First-principles data

HSE06 predicts that huttonite (thorium silicate) has a calculated least direct gap of 7.09 eV.
HSE06 predicts that NaErSe2 (R-3m) (remark: 4f levels left out) has a calculated least direct gap of 3.80 eV.
HSE06 gives cesium calcium arsenide (CsCaAs) (P4/nmm) a calculated least direct gap of 2.52 eV.
r2SCAN+rVV10 predicts that cobalt tin tantalum sulfide (CoSn2TaS8) (P1) has a calculated least direct gap of 1.01 eV.
HSE06 predicts that BiZnO2Cl (P21/m) has a calculated least direct gap of 5.08 eV.
HSE06 gives ThOS (P4/nmm) a calculated least direct gap of 2.02 eV. Experiment gives it an optical gap of 2.22 eV (at an unstated temperature, by optical absorption, on a single crystal).
HSE06 predicts that palladium gold titanium oxide (PdAu2TiO6) (P-1) has a calculated least direct gap of 1.58 eV.
HSE06 gives YCuSe2 (C2/m) a calculated least direct gap of 2.04 eV.
HSE06 gives Y(TeO3)F (P21/m) a calculated least direct gap of 4.49 eV.
HSE06 predicts that Ba3In2O5Cl2 (I4/mmm) has a calculated least direct gap of 3.86 eV.
r2SCAN gives ordered Ba0.5Ca0.5O (P63mc) a calculated least direct gap of 4.25 eV.
HSE06 predicts that TlBO3 (Cmcm) has a calculated least direct gap of 3.04 eV.
r2SCAN+rVV10 predicts that NaScBr3F (Cmmm) has a calculated least direct gap of 3.23 eV.
HSE06 gives Be7Te5Se2 (C2) a calculated least direct gap of 3.07 eV, a density of 4.92 g/cm³ and an energy above competing phases of 22 meV/atom.
HSE06 gives lead bismuth oxide (PbBi2O6) (P-31m) a calculated least direct gap of 1.88 eV.
HSE06 gives NaBiO3 (Cmcm) a calculated least direct gap of 1.99 eV.
HSE06 gives Y2O2(SeO3) (Cmc21) a calculated least direct gap of 5.50 eV.
r2SCAN gives NaSr2GdO4 (Cmmm) a calculated least direct gap of 4.30 eV.
HSE06 predicts that Ag3RhCl6 (P21/c) has a calculated least direct gap of 2.52 eV.
HSE06 predicts that thallium(I) phosphate (Tl3PO4) (P63) has a calculated least direct gap of 3.64 eV.
HSE06 predicts that BaCuN (C2/c) has a calculated least direct gap of 0.53 eV.
r2SCAN gives cesium niobium fluoride (Cs3NbF8) (I-42m) a calculated least direct gap of 4.63 eV.
HSE06 gives gallium nitride (GaN) a calculated least direct gap of 3.20 eV and a calculated band gap with spin-orbit coupling of 3.19 eV. When it is measured, the band gap is 3.4 eV (wurtzite, at Γ) and the band gap is 3.4 eV (wurtzite, optical).
HSE06 gives yttrium magnesium iodide (YMgI5) (P2/m) a calculated least direct gap of 2.39 eV.
HSE06 predicts that In2SiSe3 (P-1) has a calculated least direct gap of 0.95 eV.
HSE06 gives sodium nickel oxide (Na2NiO2) (Cmc21) a calculated least direct gap of 3.98 eV.
HSE06 gives potassium erbium telluride (KErTe2) (R-3m) (remark: 4f levels left out) a calculated least direct gap of 3.08 eV.
HSE06 gives columbite titanium dioxide a calculated least direct gap of 4.27 eV. Experiment gives TiO2 (anatase, I41/amd) a smallest direct gap of 3.5 eV.
r2SCAN predicts that ZrOSe (P4/nmm) has a calculated least direct gap of 1.62 eV.
HSE06 gives YSnSbO6 (P312) a calculated least direct gap of 5.12 eV.
HSE06 gives normal spinel lithium tetrachlorozincate a calculated least direct gap of 5.82 eV.
HSE06 gives barium magnesium antimonide (BaMg2Sb2) (Pnma) a calculated least direct gap of 1.30 eV.